Computed values

B2 RuAl (space group Pm3̄m) was studied in r²SCAN, where its cell volume per atom equals 13.2 Å^3/atom. In experiments on it, the volume is 13.39 Å³/atom (diffraction).
Within PBE0, Na₂SrGeS₄ (space group R3c) is found to have a cell volume per atom of 23.6 Å^3/atom. Experimentally, it has a volume of 23.15 Å³/atom (296 K, diffraction).
Within HSE, melilite-type Sr₂CdGe₂OS₆ is found to have a cell volume per atom of 24.3 Å^3/atom.
rock-salt SrS (space group Fm-3m) was studied in rVV10, where its cell volume per atom equals 27.7 Å^3/atom. In the lab, it shows a volume of 27.14 Å³/atom (diffraction).